optB86b-vdW predicts that NbGe (space group Fm-3m) has a density of states within about 0.2 eV of the Fermi level of 0.776 states/eV per atom, a mean Fermi velocity of 4.664 10⁵ m/s, a shear modulus (Hill average) of 53.12 GPa, a Young's modulus (Hill average) of 142.3 GPa, an elastic constant C11 of 349.5 GPa and an elastic constant C12 of 46.42 GPa.
GGA-PBEsol gives LiC (space group Immm) a volume of 11.4 Å³ per atom. Experiment gives it a volume of 11.99 Å³/atom (diffraction).
LDA (VWN) predicts that orthorhombic palladium disulfide (space group Pbca) has a density of states within about 0.4 eV of the Fermi level of 0.228 states/eV per atom.
HSE gives cubic Sn₂ZrTiO₆ (space group Fm3̄m) (on the lattice of Pb2ZrTiO6) a computed smallest direct gap of 2.705 eV.
GGA-PBEsol predicts that Ga3Al2AsSb4 (space group Cm) (-2% biaxial strain in the (001) plane) has an energy relative to the unstrained cell of 7.309 meV/atom and a mean in-plane stress, positive in tension of -2.112 GPa.
SCAN gives tetragonal Pb₂TiTaO₆ (space group P4/mmm) (+1.6% uniaxial strain along [110], other dimensions held) (remark: doubtful) a largest spin moment on one atom of 0.542 μB.
non-SCC DFTB (tight binding) predicts that hexagonal silica (space group P6₂22) (+1.5% shear strain between [11-20] and [1-100]) has an energy relative to the unstrained cell of 0.508 meV/atom and a shear stress of 0.838 GPa.
GGA-PBEsol gives tetragonal VHfZrNbO₈ (space group I4̄) (at 6 GPa) a volume of 10.3 Å³ per atom.
GGA-PBE gives NiAs-type PtPb a density of states within about 0.2 eV of the Fermi level of 0.520 states/eV per atom and a mean Fermi velocity of 7.503 10⁵ m/s.
r²SCAN predicts that orthorhombic Ca₄Co₆MoO₁₆ (space group Fmm2) has a largest spin moment on one atom of 2.750 μB.
r²SCAN gives orthorhombic zirconium silicate (space group P2₁2₁2) a formation energy of -3.12 eV per atom. Experimentally, ZrSiO4 (phase not stated) has a formation enthalpy of -2022.1 kJ/mol, or -3.493 eV/atom (298 K).
r²SCAN predicts that tetragonal La₂AsN₂ (space group I4/mmm) (at 2 GPa) has a lattice constant a of 3.956 Å, a lattice constant c of 13.51 Å, a density of 5.979 g/cm³, a mean distance to the nearest neighbour of 2.591 Å and a mean distance from the La site to its 4 nearest neighbours of 2.367 Å.
DFT-LDA predicts that PbGe2 (space group P-3m1) (on the lattice of SnGe2) has a density of states within about 0.2 eV of the Fermi level of 0.086 states/eV per atom.
GGA-PBE gives rhombohedral tetranickel nitride (space group R3̄m) a density of states within about 0.2 eV of the Fermi level of 1.359 states/eV per atom, a spin polarisation near the Fermi level of -52.93 %, a largest spin moment on one atom of 0.658 μB and an energy relative to the P-43m structure of 94.89 meV/atom.
MACE-MPA-0 (machine-learned potential) gives cubic PdRh₂O₄ (space group Fd3̄m) (remark: without LO-TO splitting) a highest zone-center phonon of 454 cm⁻¹.
rev-vdW-DF2 gives WReSe4 (space group P-6m2) (at 6 GPa) a density of states within about 0.2 eV of the Fermi level of 0.499 states/eV per atom.
r²SCAN gives Fe3Sn (space group P63/mmc) (spins alternating (0001) planes) (remark: doubtful: it includes the strain energy of another functional's geometry) an energy relative to the ferromagnetic start of 267.8 meV per Fe atom.
GGA-PBE predicts that CsCl-type PdTi has a volume of 16.0 Å³ per atom. Experimentally, it has a volume of 16.08 Å³/atom (diffraction).
revPBE+D3(BJ) predicts that rhombohedral InGa₂AlO₆ (space group R3) has a hole mass (harmonic mean over directions) of 1.696 m_e.
MACE-MPA-0 (machine-learned potential) predicts that rhombohedral In₄P₂AsSb (space group R3m) has a volume of 29.6 Å³ per atom.
WC predicts that rock-salt indium nitride (on the lattice of HfN) has a shear modulus (Hill average) of 146.8 GPa, a Young's modulus (Hill average) of 374.8 GPa, an elastic constant C11 of 486.8 GPa, an elastic constant C12 of 175.5 GPa and an elastic constant C44 of 141.2 GPa.
GGA-PBE predicts that MoVS4 (space group P-6m2) has a magnetic moment of 0.13 μB per atom.
PET-MAD-S 1.6 (machine-learned potential) predicts that trigonal InAl₃B₂N₆ (space group P3m1) has a bulk modulus of 209 GPa.
MACE-MPA-0 (machine-learned potential) gives Cr6RuIrN2 (space group P4/mmm) (+1% biaxial strain in the (001) plane) an energy relative to the unstrained cell of 3.112 meV/atom and a mean in-plane stress, positive in tension of 4.457 GPa.
r²SCAN+rVV10 predicts that HfRuN2 (space group P3m1) (on the lattice of HfNbN2) has a mean Fermi velocity of 2.232 10⁵ m/s.
GGA-PBEsol gives monoclinic CdZn₃S₄ (space group Pm) (-2.4% biaxial strain in the (100) plane, other dimensions held) (remark: without LO-TO splitting) a highest zone-center phonon of 363 cm⁻¹.
GGA-PBEsol predicts that NiSi2 (space group I4/mcm) (+1.6% biaxial strain in the (001) plane) has a strain normal to the (001) plane of -0.884 %.
GGA-PBEsol predicts that CsLi2Sb (space group Fm-3m) has a computed band gap of 0.73 eV.
HSE06@PBE predicts that monoclinic Mo₄S₃Se₄Te (space group Pm) (-0.5% uniaxial strain along [010]) has a computed band gap of 1.01 eV.
DFT-LDA gives cubic thallium monoselenide (space group Fm3̄m) (remark: doubtful) an energy relative to the I4/mcm structure of -34.32 meV/atom.
r²SCAN predicts that rhombohedral MgZnO₂ (space group R3̄m) has a lowest optical phonon at the zone centre (negative if imaginary) of 167.2 cm⁻¹ and a mean electronic relative permittivity of 3.708.
PBE0 gives HgZnTe2 (space group P3m1) a computed band gap of 1.49 eV.